Simulation summary

compound	space group	case	theory	result	lab value
W2MoO9 (tungsten molybdenum oxide)	Cmmm	(001) in-plane biaxial strain of +2%, no out-of-plane cell relaxation	PBE	mean distance to the nearest neighbour 1.931 Å; shortest distance from W to its first shell of neighbours 1.915 Å; longest distance from W to its first shell of neighbours 1.951 Å	-
PbSe2O5	P21/c	-0.5% uniaxial strain along [010]	r2SCAN	volume 15.9 Å³ per atom	unstrained PbSe2O5 (P21/c): volume 15.58 Å³/atom (295 K, diffraction)